hexagonal InGaSe2 in #187 / GW (G0W0 from PBEsol) / calculated band gap 1.16 eV
triclinic CsRb2MnF6 in #2 / PBE+U / lattice constant a 6.186 Å / lattice constant b 6.675 Å / lattice constant c 6.690 Å
Ga2Se2Te, sheet / DFT-PBE / mean distance to the nearest neighbour 2.646 Å / height between the outermost atoms 6.403 Å / lattice constant a 3.793 Å / mean distance from the Ga site to its 6 nearest neighbours 2.719 Å
CaPbTi2O6 in P4mm, -1.2% uniaxial strain along [110] / DFT (LDA) / calculated band gap 1.87 eV
monoclinic MgZnCo2F10 in #5 / DFT-PBEsol / formation energy -2.19 eV per atom
cubic KSn2 in #227 / DFT-PBE / bulk modulus 26 GPa
orthorhombic CoNi3Si8 in #65 / DFT-PBEsol / volume 12.8 Å³ per atom
hexagonal vanadium nitride (VN) in #194, initial structure: NiAs type / PET-OMat-S (machine-learned potential) / energy relative to the P63/mmc structure 65.12 meV/atom
monoclinic HfTaMoSi6 in #3, under biaxial strain of +3.6% in the (100) plane / DFT-r2SCAN / density of states within about 0.2 eV of the Fermi level 0.304 states/eV per atom
cubic AlGa3P4 in #215, under biaxial strain of -2.4% in the (001) plane / DFT-PBEsol / volume 19.6 Å³ per atom
orthorhombic ZrAg5Sn2 in #25 / DFT-r2SCAN / formation energy -0.02 eV per atom
hexagonal zirconium nitride (ZrN) in #194, -0.5% uniaxial deformation along [0001] / AM05 / volume 11.7 Å³ per atom; vs measured: unstrained ZrN (Fm-3m): volume = 11.99 Å³/atom (diffraction)